Simulation summary

1. TlPbI3 (Cmcm): PBEsol volume 39.7 Å³ per atom [experiment: volume 40.81 Å³/atom (diffraction)]
2. α-GeTe (R3m): LDA computed widest gap near the Fermi level 0.412 eV, computed gap between filled and empty levels 0.412 eV [experiment: band gap 0.6 eV (distorted rock salt)]
3. TaW2N3 (P-62m), (10-10) surface, 17.3 Å film: PBE work function 4.62 eV
4. GaNbS2Se2 (Pm), neutral Ga vacancy, 24-atom cell, from the pure elements: r²SCAN+D3(BJ) defect formation energy 2.56 eV